{"formula": "Sc2Ge2Te5", "sg": "P-3m1", "case": "+1% uniaxial strain along [1-100], other dimensions held", "xc": "PBEsol0", "calculated energy gap [eV]": 1.7}
{"formula": "Ir5Sn7", "sg": "I4mm", "case": "-4.5% biaxial strain in the (001) plane", "xc": "r2SCAN", "N(E) within ~0.4 eV of E_F [states/eV per atom]": 0.251, "strain energy [meV atom⁻¹]": 93.58, "direction-averaged in-plane stress σ_ip (positive for tension) [GPa]": -18.00}
{"formula": "CuGaAsCl", "sg": "I212121", "xc": "PET-OMat-S (machine-learned potential)", "E_f [eV atom⁻¹]": -0.3}
{"formula": "ZrSi5N8", "sg": "I-4", "xc": "PBE", "remark": "doubtful: the cell is unstable against strain in DFT", "elastic stiffness constant C11 [GPa]": 218.6, "elastic stiffness constant C12 [GPa]": 290.2, "elastic stiffness constant C13 [GPa]": 173.5, "elastic stiffness constant C33 [GPa]": 253.6, "elastic stiffness constant C44 [GPa]": 111.1}
{"formula": "WSe3", "sg": "P4/nmm", "xc": "PW91", "remark": "doubtful", "N(E) within ~0.2 eV of E_F [states/eV per atom]": 0.208}
{"formula": "PdNi", "sg": "Fd-3m", "xc": "EAM (force field)", "v_t (polycrystal) [km s⁻¹]": 2.170, "Debye characteristic temperature from elastic data [K]": 307.6}
{"formula": "ordered Sn0.5Ge0.5O2", "sg": "P21/c", "case": "(001) plane strained biaxially by -1%", "xc": "PET-OMat-S (machine-learned potential)", "volume per atom [Å³ per atom]": 11}
{"formula": "rock-salt VC", "case": "lattice parameters set to VN values", "xc": "LDA", "N(E) within ~0.2 eV of E_F [states/eV per atom]": 0.507, "⟨v_F⟩ [10⁵ m/s]": 5.056}
{"formula": "Mg3SeTe2", "sg": "P3m1", "xc": "SCAN", "remark": "doubtful: it includes the strain energy of another functional's geometry", "E_f [eV atom⁻¹]": -1.1}
{"formula": "ZrSe2", "sg": "P-3m1", "case": "uniaxial strain ε = -2% along [1-100]", "xc": "GFN1-xTB (tight binding)", "remark": "doubtful: it relaxed to a cell whose proportions differ from the given one's by over 8%", "strain energy [meV atom⁻¹]": 2.215, "uniaxial stress σ (positive in tension) [GPa]": -1.454}
{"formula": "Ba3SiSe", "sg": "P3m1", "xc": "vdW-DF-cx", "volume per atom [Å³ per atom]": 38}
{"formula": "ordered Si0.5Ge0.5O2", "sg": "Cmmm", "case": "(001) plane strained biaxially by -0.75%", "xc": "PBEsol", "strain energy [meV atom⁻¹]": 1.589, "direction-averaged in-plane stress σ_ip (positive for tension) [GPa]": -3.501}
{"formula": "CsPbF3", "sg": "Amm2", "xc": "LDA", "remark": "doubtful: it includes the strain energy of another functional's geometry", "ΔE (vs. Pm-3m phase) [meV atom⁻¹]": -10.86}
{"formula": "NaLaRuTaO6", "sg": "F-43m", "xc": "revTPSS", "remark": "doubtful", "N(E) within ~0.2 eV of E_F [states/eV per atom]": 0.290, "spin polarization P close to the Fermi level [%]": -80.27, "largest atomic spin magnetic moment [Bohr magnetons]": 0.783}
{"formula": "SnO", "sg": "Pmn21", "xc": "r2SCAN+rVV10", "electron effective mass [m0]": 0.35}
{"formula": "3C-SiC", "sg": "F-43m", "case": "+1% uniaxial strain along [110]", "xc": "PBEsol", "static dielectric constant": 10, "expt.": "unstrained SiC (3C, F-43m): static permittivity = 10"}
{"formula": "Li8TiO6", "sg": "P63cm", "xc": "rigid-ion Morse (force field)", "volume per atom [Å³ per atom]": 10}
{"formula": "ZrSn2PtSe8", "case": "free-standing 2D crystal, in-plane strain: +0.75%, biaxial", "xc": "PBE0@PBE", "calculated energy gap [eV]": 1.6}
{"formula": "TiS", "sg": "P-6m2", "case": "uniaxial strain ε = +1% along [0001]", "xc": "GFN1-xTB (tight binding)", "remark": "without LO-TO splitting", "maximum zone-center phonon frequency (no LO-TO splitting) [1/cm]": 285}
{"formula": "ordered Si0.5Ge2.5N4", "sg": "Pm", "xc": "PBEsol", "remark": "doubtful", "hole conductivity effective mass (directional harmonic mean) [m0]": 7.286}
{"formula": "ZnSnO2", "sg": "Pm", "xc": "PBE+D3(BJ)", "average distance from the Zn site to its 4 nearest neighbors [Å]": 2.066}
{"formula": "fcc Cu", "xc": "PET-OMat-S (machine-learned potential)", "longitudinal acoustic velocity (polycrystalline average) [km s⁻¹]": 4.844, "v_t (polycrystal) [km s⁻¹]": 2.334, "Debye characteristic temperature from elastic data [K]": 343.3, "expt.": "longitudinal speed of sound = 4760 m/s, or 4.76 km/s (298 K, annealed), transverse speed of sound = 2.27 km/s (298 K), Debye temperature = 343 K (compiled low-temperature limit)"}
{"formula": "MgZnO2", "sg": "Pm", "case": "-0.5% biaxial strain in the (001) plane", "xc": "PBE", "calculated energy gap [eV]": 2.2, "expt.": "MgZnO2 (alloy, P63mc): band gap = 4.5 eV (film)"}
{"formula": "ZrNb5CN5", "sg": "P4mm", "xc": "PBE", "calculated energy gap [eV]": 0.0}
{"formula": "Ni3SSe2", "sg": "Cmcm", "xc": "MACE-MPA-0 (machine-learned potential)", "E_f [eV atom⁻¹]": -0.2}
{"formula": "ThPt3", "sg": "Pm-3m", "xc": "SevenNet-0 (machine-learned potential)", "B_0 [GPa]": 176}
{"formula": "FeB-type YPt", "sg": "Pnma", "case": "+1.2% uniaxial strain along [001]", "xc": "PET-MAD-S 1.6 (machine-learned potential)", "volume per atom [Å³ per atom]": 22}
{"formula": "ZrNbCN", "sg": "R3m", "case": "(0001) plane strained biaxially by +2%", "xc": "PBEsol", "unit-cell edge length a [Å]": 3.249, "unit cell dimension c [Å]": 15.43, "calculated density [g/cc]": 7.418, "mean nearest-neighbour distance [Å]": 2.254, "shortest center-to-vertex distance in the Zr coordination polyhedron [Å]": 2.293, "maximum first-shell bond length around zirconium [Å]": 2.309}
{"formula": "fluorite-type PbF2", "case": "(111) plane strained biaxially by -3%", "xc": "PBEsol", "unit-cell edge length a [Å]": 5.846, "calculated density [g/cc]": 8.175, "mean nearest-neighbour distance [Å]": 2.511, "shortest center-to-vertex distance in the F coordination polyhedron [Å]": 2.511, "maximum first-shell bond length around fluorine [Å]": 2.593, "strain perpendicular to the (111) plane [%]": 3.551, "expt.": "unstrained PbF2 (Fm-3m): a = 5.94 Å; unstrained PbF2 (fluorite, Fm-3m): density = 7.79 g/cm³ (single crystal, 300 K, X-ray density)"}
{"formula": "ordered Zr0.5Ti0.5O2", "sg": "P21/m", "xc": "LDA", "remark": "doubtful: the cell's symmetry or starting geometry may have kept it from a lower structure", "hole conductivity effective mass (directional harmonic mean) [m0]": 2.056}
{"formula": "AgInPb2", "sg": "P-6m2", "xc": "r2SCAN", "volume per atom [Å³ per atom]": 28}
{"formula": "CsCl-type LaHg", "sg": "Pm-3m", "xc": "r2SCAN", "calculated density [g/cc]": 9.501, "mean nearest-neighbour distance [Å]": 3.378, "unit-cell edge length a [Å]": 3.900, "average distance from the Hg site to its 8 nearest neighbors [Å]": 3.378, "expt.": "a = 3.864 Å (diffraction)"}